DFT results

CuO3Y [Pnma, #62]; r2SCAN meta-GGA; bulk modulus 140 GPa
YVO4 (yttrium orthovanadate) [I4_1/amd, #141]; r2SCAN meta-GGA (remark: without LO-TO splitting); highest zone-center phonon 913 cm-1 [expt.: highest zone-centre phonon 891.1 cm⁻¹ (Raman)]